Simulation summary

CuTi₂O₁₀P₂ in P2₁/c
functional: HSE
wavenumber of the most intense infrared band calculated with HSE06: 727 cm^-1
IR intensity of the strongest mode (HSE06): 3588 km/mol per formula unit
total IR intensity per unit volume (HSE06): 112.19 km/mol per Å³
relative contribution of the most intense peak to the total infrared intensity at the HSE06 level: 19 %
highest Γ-point phonon frequency without LO–TO splitting (HSE06): 1162 cm^-1

Cd₂PbO₄ in Imma
functional: HSE
formation enthalpy: -0.97 eV per atom

GaAu₆Li₂ in P4₂/mnm
functional: r²SCAN
volume per atom: 16.1 Å³/atom

Y₂TeI₂ in R3̄m
functional: r2SCAN+rVV10, from the Fermi surface
direction-averaged plasma frequency: 3.11 eV

(116)-oriented Zn₂Cu₅Ge surface in I4/mmm
functional: r²SCAN
surface energy σ: 1.24 J/m²

Sr₂GeO₄ in P3̄m1
functional: r²SCAN
G: 34 GPa
elastic modulus: 88 GPa

Y2Pt8B in Amm2, (131) surface
functional: r²SCAN
surface energy σ: 1.63 J/m²

GaIn₃P₄ in P4̄3m
functional: r2SCAN+rVV10
calculated smallest valence-to-conduction band separation at the same k-point: 1.26 eV
observed: In0.75Ga0.25P (P63mc): band gap 1.6 eV (nanostructure, 10 K, photoluminescence assigned to band-to-band emission)

Pt2AgGa in P4/mmm
functional: r²SCAN
G: 67 GPa
elastic modulus: 180 GPa

(0001)-oriented hexagonal GaPtMn surface
functional: r²SCAN
surface energy σ: 1.25 J/m²

(110)-oriented chalcopyrite ZnSiAs₂ surface
functional: r²SCAN
VBM depth below vacuum: 5.38 eV

GaCdAgTe₃ in Cm
functional: r2SCAN+rVV10
ρ: 5.88 g cm⁻³
decomposition energy ΔEd (compound minus competing phases): 22 meV per atom
atomisation energy per atom: 2.86 eV per atom

TiTa2Mo in F-43m, (111) surface
functional: r²SCAN
surface energy σ: 2.63 J/m²

Al₅Cu in Cmcm
functional: r²SCAN
ρ: 3.45 g cm⁻³
decomposition energy ΔEd (compound minus competing phases): 38 meV per atom
atomisation energy per atom: 3.71 eV per atom
Fermi-level density of states: 0.29 per eV per atom

Pt₃La₂Si in Pmm2
functional: Eliashberg theory (on r2SCAN's linear response, with PBEsol's spin-orbit correction)
intrinsic coherence length ξ0 (r²SCAN, SOC-corrected where applicable): 198 nm
λ × mean-squared phonon energy: 129.1 meV²
logarithmic moment ω_log of the Eliashberg spectral function at the r2SCAN level, after any spin-orbit correction: 10.3 meV

SnBe₂SiAs₄ in I4̄
functional: harmonic phonons in HSE06 (as a correction to r2SCAN's)
HSE06-calculated single-axis √⟨u²⟩ of Sn at T = 298 K: 0.0829 Å
mean vibration frequency ⟨ω⟩ of tin atoms at the HSE06 level: 148 cm^-1